Calculated properties

| crystal | symmetry | functional | volume [Å³ per atom] | expt. |
|---|---|---|---|---|
| GdRh₂Si₂ (gadolinium rhodium silicide) | I4/mmm | vdW-DF3-opt2 | 16.4 | - |
| dimorphite (As4S3) | Pnma | vdW-DF2 | 30.9 | volume 26.28 Å³/atom (diffraction) |
| PbTaSe₂ (lead tantalum selenide) | P-6m2 | DFT-PBE | 24.9 | volume 23.96 Å³/atom (diffraction) |
| TmPt3 | Pm-3m | DFT (r2SCAN) | 16.7 | volume 16.48 Å³/atom (diffraction) |
| Eu9MgB20O41S2 | P63/m | r2SCAN, at 300 K with vibrations | 10.3 | - |
| α-NaS₂Sb | - | r2SCAN0 | 24.3 | NaS2Sb (P-1): volume 23.95 Å³/atom (diffraction) |
| B2 RhAl | Pm-3m | vdW-DF2 | 14.3 | - |
| KO₆Te₂Y | Pnma | vdW-DF3-opt2 | 17.1 | volume 17.39 Å³/atom (298 K, diffraction) |
| mullite-type Bi₂Ga₄O₉ | - | r2SCAN+rVV10 | 12.8 | volume 11.52 Å³/atom (293 K, diffraction) |
| CsSbSe₂ | P2₁/c | BEEF-vdW | 39.7 | volume 35.65 Å³/atom (diffraction) |
| Ca₂O₇Si₂Zn | P-42₁m | B3LYP | 13.1 | volume 12.80 Å³/atom (diffraction) |
| HfAu | P4/nmm | OFR2 | 18.9 | - |
| antifluorite ORb₂ | Fm-3m | AM05 | 25.9 | volume 25.52 Å³/atom (diffraction) |
| AlB2-type B₂Cr | - | revPBE+D3 | 7.4 | volume 7.82 Å³/atom (diffraction) |
| GeIn₂Na₂S₆ | Cc | PBE+D3 | 24.7 | volume 25.07 Å³/atom (293 K, diffraction) |
| Th₂S₃ (thorium sulfide) | Pnma | rev-vdW-DF2 | 23.0 | volume 23.61 Å³/atom (diffraction) |